Computed values

hexagonal TiSeTe (space group No. 187); LDA; volume 22.5 Å³/atom
GaAlO3 (space group Cm); SevenNet-l3i5 (machine-learned potential); volume 10.3 Å³/atom
SiGe (space group P-6m2), +2.4% biaxial strain in the (10-10) plane; GFN1-xTB (tight binding); volume 23.8 Å³/atom
monoclinic Cd4SSe2Te (space group No. 8); PBEsol; volume 28.7 Å³/atom
cubic Ti5W3 (space group No. 229); PBE; volume 16.2 Å³/atom
Pt2NiCd (space group C2/m), +1% biaxial strain in the (010) plane; MACE-MPA-0 (machine-learned potential); volume 15.6 Å³/atom
MgCd3S4 (space group Amm2); PBE+D3(BJ); volume 24.3 Å³/atom
chalcopyrite ZnGeAs2, -0.5% biaxial strain in the (110) plane; PBEsol; volume 22.3 Å³/atom; vs observed: unstrained ZnGeAs2 (I-42d): volume = 22.40 Å³/atom (diffraction)